When K2NbBiO6 in #225 is calculated with MACE-MPA-0 (machine-learned potential), the K_0 is 122 GPa. When ordered PbSe0.6Te0.4 in #12 (ε_biax = -1.6% in the (0001) plane) is calculated with GFN1-xTB (tight binding), the strain-induced change in total energy is 3.790 meV per atom and the average of the two in-plane principal stresses (tension taken as positive) is -1.373 GPa. Experiment gives WO3 (P6/mmm) at ambient pressure a volume of 14.99 Å³/atom (diffraction). When hexagonal tungstia in #191 (pressurized to 1.5 GPa) is calculated with MACE-MPA-0 (machine-learned potential), the mean atomic volume is 15.6 Å^3/atom. We ran DFT-LDA on AgCuCl2 in #156 (at the lattice parameters of AgCuBr2) and found that its minimum optical phonon frequency ω_min at the Γ point (imaginary modes negative) is 32.42 cm⁻¹. We ran SCAN on Mo2S2SeTe in #156 (uniaxial strain ∥ [0001]: -2%) and found that its calculated energy gap is 0.18 eV. When a sheet of SnZrS2Se2 is calculated with r2SCAN meta-GGA, the electron affinity is 6.23 eV. When SnSi4CGe4 in Cm is calculated with PBEsol+SOC, the calculated energy gap is 0.00 eV. When Mo6NiSe8 in #148 is calculated with DFT (PBEsol), the N(E) within ~0.4 eV of E_F is 0.711 states/eV per atom, the degree of spin polarisation around E_F is -5.40 % and the largest local magnetic moment (spin contribution) is 0.140 μB. We ran RPBE on AlBiFe2O6 in #146 (at the lattice parameters of ScBiFe2O6) and found that its calculated energy gap is 0.71 eV. When Hf2Ta3NbC6 in #8 is calculated with DFT (PBE), the mass per unit volume is 12.68 g/cm3, the ⟨d_NN⟩ is 2.240 Å, the lattice parameter a is 13.94 Å, the unit cell dimension b is 3.206 Å, the cell parameter along the c axis is 6.414 Å and the conventional unit-cell parameter β is 103.3 degrees. When Ti3MoAl8 in #44 (ε_biax = -1.5% in the (001) plane) is calculated with DFT (PBEsol), the mean atomic volume is 15.1 Å^3/atom. We ran DFT-LDA on Pd2AuHg in Fm-3m and found that its mass per unit volume is 15.82 g/cm3, its ⟨d_NN⟩ is 2.750 Å, its lattice parameter a is 6.352 Å and its average distance from the Hg site to its 8 nearest neighbors is 2.750 Å. In the lab, unstrained PdSe2 (Pbca) shows a volume of 21.20 Å³/atom (diffraction). When cubic palladium diselenide (ε_biax = +1.5% in the (010) plane) is calculated with rev-vdW-DF2, the mean atomic volume is 20.3 Å^3/atom. Experiment gives SiO2 (Fd-3m) a volume of 15.04 Å³/atom (diffraction). When high cristobalite (silicon(IV) oxide) is calculated with SevenNet-l3i5 (machine-learned potential), the mean atomic volume is 17.3 Å^3/atom. We ran DFT (PBE) on ordered HgSe0.25Te0.75 in #156 (remark: without LO-TO splitting) and found that its highest phonon wavenumber at q = 0 (without LO–TO splitting) is 148 cm⁻¹. As measured, BN (hexagonal layered, P63/mmc) has a smallest direct gap of 6.36 eV (film, 300 K, photocurrent excitation spectroscopy). When h-boron nitride in #194 (uniaxial strain ∥ [11-20]: -2.4%) is calculated with revPBE, the calculated minimum direct energy gap is 3.560 eV.